* Ba₂TiSnO₆ [Fm3̄m], vanadium dopant on a tin site, on 1 of 4 sublattice sites: DD-r2SCANH (remark: doubtful) calculated largest energy gap near the Fermi level 3.169 eV
* Rb2PoCl6 [I4/m], V substituting for Po, 1 in 4: HSE06 hybrid DFT (remark: doubtful) calculated largest energy gap near the Fermi level 2.118 eV
* RbTlC₂O₆ [R3̄]: HSE06 hybrid DFT calculated largest energy gap near the Fermi level 3.377 eV, calculated energy separation between the highest filled and lowest empty states 3.377 eV
* Cs2AgCl3 [Pnma]: HSE06 hybrid DFT calculated largest energy gap near the Fermi level 4.459 eV, calculated energy separation between the highest filled and lowest empty states 4.459 eV
* Mg2Sn2PAs3 [C2]: evGW0@r2SCAN calculated largest energy gap near the Fermi level 1.447 eV, calculated energy separation between the highest filled and lowest empty states 1.447 eV
* Sr₂MnAsO₆ [I4/m]: HSE06 hybrid DFT calculated largest energy gap near the Fermi level 0.236 eV, calculated energy separation between the highest filled and lowest empty states 0.236 eV, largest local magnetic moment (spin contribution) 3.478 μB
* W3MoSeTe7 [P3m1], Bi substituting for Te (site 3 of 7), 1 in 21: DFT-LDA calculated largest energy gap near the Fermi level 0.226 eV, calculated energy separation between the highest filled and lowest empty states 0.000 eV
* HgZnTe₂ [Pna2₁], neutral missing tellurium atom (V_{Te}) (site 1 of 2), 32-atom host supercell: r2SCAN meta-GGA calculated largest energy gap near the Fermi level 1.022 eV, calculated energy separation between the highest filled and lowest empty states 1.022 eV
* magnesium cobalt hydride [P4/nmm], iron dopant on a cobalt site (Fe_{Co}), on 1 of 8 sublattice sites: HSE06 hybrid DFT calculated largest energy gap near the Fermi level 1.086 eV, calculated energy separation between the highest filled and lowest empty states 1.086 eV, net spin magnetisation per cell 1 μB, largest local magnetic moment (spin contribution) 0.681 μB [measured: undoped Mg2CoH5 (P4/nmm): band gap = 2.0 eV (empty Mg p-states to valence band edge, X-ray absorption and emission)]
* 3R-YCuO₂, germanium dopant on a copper site (Ge_{Cu}), on 1 of 7 sublattice sites: HSE06 hybrid DFT calculated largest energy gap near the Fermi level 0.960 eV, calculated energy separation between the highest filled and lowest empty states 0.960 eV, net spin magnetisation per cell 1 μB [measured: undoped YCuO2 (phase not stated): optical gap = 3.5 eV]
* chalcopyrite CdSiAs2 [I-42d]: HSE06 hybrid DFT calculated largest energy gap near the Fermi level 1.456 eV, calculated energy separation between the highest filled and lowest empty states 1.456 eV [measured: band gap = 1.6 eV]
* LuWO4Cl [P-1], neutral Lu vacancy, 42-atom cell: DD-r2SCANH (remark: doubtful) calculated largest energy gap near the Fermi level 3.072 eV
* In2Ga2S3Te [P3m1], neutral Te-on-S antisite (site 3 of 3), 32-atom cell: HSE06+D3(BJ) calculated largest energy gap near the Fermi level 1.317 eV, calculated energy separation between the highest filled and lowest empty states 1.317 eV
* Ga₂SiSe [I4̄2d]: HSE06 hybrid DFT calculated largest energy gap near the Fermi level 1.818 eV, calculated energy separation between the highest filled and lowest empty states 1.818 eV
* K2NaTlI4 [P2/m], Te substituting for I (next to 3 K, 2 Na and 1 Tl), 1 in 16: PBE0 calculated largest energy gap near the Fermi level 2.557 eV, calculated energy separation between the highest filled and lowest empty states 1.885 eV, net spin magnetisation per cell 1 μB, largest local magnetic moment (spin contribution) 0.459 μB
* SrSc2Te4 [P21/m], Bi substituting for Te (next to 3 Sc), 1 in 16: HSE06 hybrid DFT calculated largest energy gap near the Fermi level 0.221 eV, calculated energy separation between the highest filled and lowest empty states 0.000 eV
* Mg2TaN3 [C2/m]: r2SCAN+D3(BJ)-ATM calculated largest energy gap near the Fermi level 1.532 eV, calculated energy separation between the highest filled and lowest empty states 1.532 eV
* BaAl4Se7 [Pc], neutral Al vacancy (site 1 of 4), 24-atom cell: HSE06 hybrid DFT calculated largest energy gap near the Fermi level 1.344 eV, calculated energy separation between the highest filled and lowest empty states 1.069 eV, net spin magnetisation per cell 1 μB, largest local magnetic moment (spin contribution) 0.440 μB
* Ba₂LaTaO₆ [C2/m], rubidium dopant on a barium site (Rb_{Ba}), Rb doping level: 25%: r2SCANh calculated largest energy gap near the Fermi level 3.857 eV, net spin magnetisation per cell 1 μB, largest local magnetic moment (spin contribution) 0.585 μB
* In₃Ga₂P₄As [Cm], tin dopant on a gallium site (Sn_{Ga}) (site 2 of 2), on 1 of 6 sublattice sites: GGA-PBEsol calculated largest energy gap near the Fermi level 0.433 eV, calculated energy separation between the highest filled and lowest empty states 0.000 eV
* Pb₄Se₃Te [P4/mmm]: optB88-vdW calculated largest energy gap near the Fermi level 0.327 eV, calculated energy separation between the highest filled and lowest empty states 0.327 eV
* Pb4SnZnTe6 [P1]: WC calculated largest energy gap near the Fermi level 0.206 eV, calculated energy separation between the highest filled and lowest empty states 0.206 eV
* SrPS₃ [P2₁/c], selenium dopant on a sulfur site (Se_{S}) (site 1 of 3), on 1 of 24 sublattice sites: r2SCAN+D4 calculated largest energy gap near the Fermi level 3.471 eV, calculated energy separation between the highest filled and lowest empty states 3.471 eV
* zeta-vanadium pentoxide, neutral hydrogen interstitial (Hᵢ), 42-atom host supercell: WC calculated largest energy gap near the Fermi level 1.250 eV, calculated energy separation between the highest filled and lowest empty states 0.000 eV [measured: undoped V2O5 (orthorhombic layered (Pmmn)): optical gap = 2.3 eV (single crystal, 300 K, transmission EELS)]
* RbSr₂O₆I [R3̄], selenium dopant on an iodine site (Se_{I}), on 1 of 4 sublattice sites: r2SCAN meta-GGA calculated largest energy gap near the Fermi level 2.916 eV, calculated energy separation between the highest filled and lowest empty states 0.183 eV
* LiLa2FeO6 [R-3], Bi substituting for Fe, 1 in 4: GGA-PBEsol (remark: not the ground state) calculated largest energy gap near the Fermi level 0.861 eV, calculated energy separation between the highest filled and lowest empty states 0.861 eV
* SiGe [C2]: HSE06 hybrid DFT calculated largest energy gap near the Fermi level 1.022 eV, calculated energy separation between the highest filled and lowest empty states 1.022 eV [measured: Si0.5Ge0.5 (alloy, amorphous): optical gap = 1.43 eV (film, hydrogenated a-Si,Ge:H, about 50 at.% Ge, magnetron sputtered, Tauc plot)]
* zinc germanate [R3̄], gallium dopant on a germanium site (Ga_{Ge}), on 1 of 6 sublattice sites: DD-PBE0 calculated largest energy gap near the Fermi level 3.133 eV, calculated energy separation between the highest filled and lowest empty states 1.743 eV, net spin magnetisation per cell 1 μB, largest local magnetic moment (spin contribution) 0.654 μB [measured: undoped Zn2GeO4 (R-3): band gap = 4.9 eV (300 K)]
* silver carbonate [P6̄], boron dopant on a carbon site (B_{C}) (site 1 of 3), on 1 of 6 sublattice sites: DD-r2SCANH (remark: doubtful) calculated largest energy gap near the Fermi level 1.539 eV, net spin magnetisation per cell 1 μB [measured: undoped Ag2CO3 (monoclinic, P21/m): band gap = 2.5 eV]
* In₅Ga₃Te₄Se₄ [Cm], neutral missing indium atom (V_{In}) (site 5 of 5), 48-atom host supercell: DFT-LDA (remark: doubtful: the moment doesn't fit the electron count, so bands are partly filled on this k-mesh) calculated largest energy gap near the Fermi level 0.359 eV, calculated energy separation between the highest filled and lowest empty states 0.000 eV
* Zn₂WO₄ [C2/c], sulfur dopant on an oxygen site (S_{O}) (3-fold site), on 1 of 16 sublattice sites: DD-r2SCANH calculated largest energy gap near the Fermi level 2.001 eV, calculated energy separation between the highest filled and lowest empty states 2.001 eV
* HgZn₄S₄Se [Cm], neutral missing sulfur atom (V_{S}) (site 1 of 4), 30-atom host supercell: HSE06 hybrid DFT calculated largest energy gap near the Fermi level 2.005 eV, calculated energy separation between the highest filled and lowest empty states 2.005 eV